MgZn4S4Se (space group R3m) was studied in PET-OMat-S (machine-learned potential), where its cell volume per atom equals 21.4 Å3/atom.

Ca6ZrS8 (space group #225) was studied in PET-OMat-S (machine-learned potential), where its cell volume per atom equals 24.4 Å3/atom.

AsSBr (space group #11) was studied in r²SCAN+D4, where its cell volume per atom equals 25.7 Å3/atom.

Within rVV10, Se2S (space group #5) (remark: doubtful: it relaxed to a cell whose proportions differ from the given one's by over 8%) is found to have a cell volume per atom of 25.7 Å3/atom.

Within r²SCAN, Sc3Ir2Cu (space group Cmmm) is found to have a cell volume per atom of 16.7 Å3/atom.

Mg5ZnSe2Te4 (space group #156) was studied in r²SCAN, where its cell volume per atom equals 30.3 Å3/atom.

Within PBEsol, NaNCO (space group R-3) is found to have a cell volume per atom of 18.1 Å3/atom.

Within WC, RbKSeS (space group #156) is found to have a cell volume per atom of 33.7 Å3/atom.

Within r²SCAN, In2GaAlAs3P (space group Cm) (+1% biaxial strain in the (001) plane) is found to have a cell volume per atom of 25.1 Å3/atom.

NiAs-type BaO (space group P63/mmc) (-1.2% uniaxial strain along [1-100]) was studied in SG4, where its cell volume per atom equals 19.8 Å3/atom.

Experiment gives Ge (Fd-3m) a volume of 22.64 Å³/atom (298 K, diffraction). 2H-Ge was studied in optB88-vdW, where its cell volume per atom equals 24.3 Å3/atom.

Within vdW-DF-cx, CdY2O4 (space group #63) is found to have a cell volume per atom of 13.8 Å3/atom.

LiScAuAl (space group #216) was studied in PET-OMat-S (machine-learned potential), where its cell volume per atom equals 16.7 Å3/atom.

Ga3NAs2 (space group P3m1) (+2.4% biaxial strain in the (10-10) plane) was studied in MACE-MPA-0 (machine-learned potential), where its cell volume per atom equals 20.0 Å3/atom.

RbAsS2 (space group Cc) (+1% biaxial strain in the (010) plane) was studied in r²SCAN, where its cell volume per atom equals 32.7 Å3/atom.

Within r²SCAN, B3N2P (space group #44) (under biaxial strain of -1.5% in the (100) plane) is found to have a cell volume per atom of 7.5 Å3/atom.

Measurements on InCuO2 (R-3m) find a volume of 13.60 Å³/atom (diffraction). Within PET-OMat-S (machine-learned potential), delafossite InCuO2 is found to have a cell volume per atom of 14.2 Å3/atom.

Within rMS-RPBEl, Li2InCl3 (space group #71) is found to have a cell volume per atom of 24.0 Å3/atom.

Within SCAN+rVV10, PF3 (space group #40) (at 1 gigapascals) (remark: doubtful: the pseudopotential, basis or grid may have caused an error) is found to have a cell volume per atom of 14.6 Å3/atom.

BaCdSn (space group #194) was studied in HSE06, where its cell volume per atom equals 34.5 Å3/atom.

Within PBEsol, Y2Pt3PdSi2 (space group P3m1) is found to have a cell volume per atom of 17.7 Å3/atom.

Within AM05, GaBAs2 (space group #160) (at 7.5 gigapascals) is found to have a cell volume per atom of 16.8 Å3/atom.

NbWSe3Te (space group #156) was studied in optB88-vdW, where its cell volume per atom equals 23.4 Å3/atom.

In the lab, Pt (Fm-3m) shows a volume of 15.08 Å³/atom (diffraction). Within LDA, Pt (space group #229) is found to have a cell volume per atom of 14.9 Å3/atom.

Within PBEsol, MgCd5Te6 (space group #6) is found to have a cell volume per atom of 34.0 Å3/atom.

Sr4SbTe2Cl (space group #139) was studied in SevenNet-0+D3(BJ) (machine-learned potential), where its cell volume per atom equals 35.4 Å3/atom.

Within rVV10, Ti3S3Se2Te (space group #146) (uniaxial strain ∥ [0001]: +1.2%) is found to have a cell volume per atom of 22.4 Å3/atom.

In the lab, unstrained PbO (P4/nmm) shows a volume of 19.83 Å³/atom (295 K, diffraction). PbO (space group #44) (under biaxial strain of +1.6% in the (001) plane) was studied in r²SCAN, where its cell volume per atom equals 20.1 Å3/atom.

Within MS2, Co2Al2Si (space group P-3m1) is found to have a cell volume per atom of 12.6 Å3/atom.

Hg3Ag (space group #65) was studied in LDA, where its cell volume per atom equals 20.3 Å3/atom.

RbNaO (space group #216) was studied in LDA, where its cell volume per atom equals 19.2 Å3/atom.

NbTiZnIn (space group #99) was studied in HSE06, where its cell volume per atom equals 17.3 Å3/atom.